* A15 Nb3Ge in Pm-3n, #223: LAK unit-cell parameter a 5.215 Å; vs experimental value: a = 5.143 Å (A15, CVD, unirradiated, about 76 at% Nb, X-ray diffraction)
* α-Co2SiO4: LAK formation enthalpy -2.04 eV/atom; vs experimental value: formation enthalpy = -1412 kJ/mol (olivine, 298.15 K)
* Mn2O3 in Pbca: BLYP formation enthalpy -1.78 eV/atom; vs experimental value: formation enthalpy = -958 kJ/mol (orthorhombic)
* SrB4O7 in Pmn2_1, #31: r2SCAN+rVV10 binding energy per atom relative to free atoms 6.81 eV/atom
* wulfenite (PbMoO4) in I41/a, on the r2SCAN structure: PBEsol with ACBN0's U's calculated Eg 2.73 eV
* Sm2O3 in C2/m, #12: r2SCANh volume 14.9 Å^3/atom; vs experimental value: volume = 14.97 Å³/atom (diffraction)
* cotunnite (PbCl2) in Pnma, #62: BEEF-vdW, with its ensemble's spread formation enthalpy -1.33 eV/atom; vs experimental value: formation enthalpy = -1.239 eV/atom (291 K)
* Rb2TeI6 in Fm-3m: revTPSS formation enthalpy -0.81 eV/atom
* Sr3Ga3TaSi2O14 in P321, #150: PBE εs 15.2; vs experimental value: static permittivity = 17.9 (Ca3Ga2Ge4O14 type, single crystal, along c)
* cubic NbN: B3LYP elastic tensor component C33 636 GPa, elastic tensor component C44 82.2 GPa, elastic tensor component C66 82.2 GPa; vs experimental value: C44 = 117 GPa (295 K, neutron scattering)
* FeOCl in Pmmn, #59: optB86b-vdW Fe spin magnetic moment ms 3.37 μ_B
* ThSi2-type BaGe2 in I4_1/amd, #141: rVV10 formation enthalpy -0.54 eV/atom
* rutile SnO2: B3LYP Debye temperature (ΘD) 544 K; vs experimental value: Debye temperature = 570 K
* Be4B in P4/nmm: r2SCAN+rVV10 bulk modulus B0 141 GPa; vs experimental value: bulk modulus = 123 GPa (298 K, adiabatic)
* TiCoSn in F-43m: rVV10 unit-cell parameter a 5.986 Å; vs experimental value: a = 5.997 Å (C1_b half-Heusler, 298 K)
* Cd4P2I3 in Pbca: vdW-DF3-opt2 calculated Eg 1.44 eV
* Na2Zn3(SeO3)4 in C2/c: r²SCAN binding energy per atom relative to free atoms 3.71 eV/atom
* sulvanite Cu3NbS4: B3LYP calculated smallest direct gap 3.49 eV
* Tl3AsSe3 in R3m, #160: PBEsol elastic tensor component C33 28.4 GPa, elastic tensor component C44 7.4 GPa, elastic tensor component C66 3.2 GPa; vs experimental value: C33 = 37.2 GPa (acoustic velocity), C44 = 8.15 GPa (acoustic velocity)
* Heusler Ni2HfAl: HSEsol volume 13.5 Å^3/atom
* PbFCl-type BiOBr, at the r2SCAN+rVV10 geometry: DD-RSH-CAM with spin-orbit coupling calculated Eg 3.13 eV; vs experimental value: band gap = 2.64 eV (PbFCl type)
* alpha-ZrSi: BLYP unit-cell parameter a 7.134 Å, b lattice parameter 3.849 Å, lattice constant c 5.386 Å; vs experimental value: a = 6.993, b = 3.784, c = 5.3 Å (powder, Debye-Scherrer XRD, on the paper's own axes)
* CaAlSiN3 in Cc, #9: revTPSS unit-cell parameter a 9.890 Å, b lattice parameter 5.667 Å, lattice constant c 5.053 Å, unit cell parameter beta 90.15 degrees
* Fe2MnSi in Fm-3m, #225: r2SCAN+D4 volume 10.7 Å^3/atom; vs experimental value: volume = 10.92 Å³/atom (diffraction)